DFT-r2SCAN predicts that the MgHfZn₄(0001) surface in P6/mmm, no. 191 (outermost layer half a layer of Mg, subsurface 2 Zn) has a work function of 3.28 eV. DFT-r2SCAN gives the (001) surface of Zr4NbC4 in I4/m (ending in Zr4NbC4 over Zr4NbC4) a work function of 3.51 eV. DFT-r2SCAN gives the BiRu₂O₆(101̄2) surface in P3̄1m, no. 162 (outermost layer O, subsurface Ru) a moment within spheres of topmost atoms (Ru) of 0.28 μB. DFT-r2SCAN predicts that the PbBiVO₅(001) surface in C2/m, no. 12 (outermost layer O, subsurface V, from the bulk band edges) has an electron affinity of 4.80 eV. DFT-HSE06 gives a random substitutional alloy of AgInS₀.₂Te₁.₈ in I4̄2d, no. 122 a theoretical band gap with spin-orbit coupling of 0.82 eV, a theoretical gap bowing of 0.71 eV and a bowing with spin-orbit coupling of 0.64 eV. r2SCAN+U gives the La₇Mo₇O₃₀(112̄0) surface in R3̄, no. 148 (outermost layer O, subsurface O and La) a tensile surface stress averaged over directions of 1.0 N/m. DFT-r2SCAN predicts that a dilute S dopant in ErPdAs in Pnma, no. 62 (remark: it replaces As) has a heat of solution at saturation of 1.49 eV and a change of volume of -2.0 Å³ per solute atom. DFT-r2SCAN predicts that S on O's site next to S on O's site in wurtzite ZnO in P63mc has a metastable transition level above valence band (+2/+1) of -0.61 eV and a metastable transition level above valence band (+1/0) of -0.10 eV. r2SCAN with HSE06 band edges gives a platinum vacancy in PtS (platinum(II) sulfide) in P4₂/m, no. 84 (site 2e at 0 0 0.25) a transition level above valence band (0/-1) of 0.06 eV, a transition level below conduction band (0/-1) of 1.20 eV, a transition level above valence band (-1/-2) of 0.23 eV and a transition level below conduction band (-1/-2) of 1.02 eV. r2SCAN+rVV10 gives GeP in R-3m a formation energy of 0.00 eV per atom. Measurements on GeP (C2/m) find a formation enthalpy of -24.3 kJ/mol, or -0.126 eV per atom (give or take 0.016, relative to white phosphorus, at 298 K, from the dissociation pressure). DFT-r2SCAN gives the TmCuAs₂(102) surface in P4/nmm, no. 129 (outermost layer CuAs, subsurface Tm) a surface energy of 0.93 J/m². r2SCAN with HSE06 band edges predicts that W on Zn's site in ZnWO4 in P2/c (remark: further charges may be stable) has a unpaired electrons (charge +4) of 0.00, a unpaired electrons (charge +3) of 1, a unpaired electrons (charge +2) of 2, a unpaired electrons (charge +1) of 3 and a unpaired electrons (charge 0) of 2. r2SCAN with HSE06 band edges gives a substitutional carbon impurity at the nitrogen site in beta-gallium nitride (in the growth that favours it most) (remark: further charges may be stable) a formation energy with Fermi level in mid gap of 2.09 eV. r2SCAN+rVV10 gives SnTaSe₄ in C2/c, no. 15 a formation energy of -0.58 eV per atom. DFT-r2SCAN predicts that the Hf₃GeO₈(001) surface in I4̄2m, no. 121 (outermost layer 2 O, subsurface 2 Hf, from the bulk band edges) has an ionization potential of 8.15 eV. r2SCAN+rVV10 with HSE06 band edges predicts that interstitial phosphorus in In₈As₇P in F4̄3m, no. 216 has a unpaired electrons (charge +1) of 0.00 and a unpaired electrons (charge 0) of 1.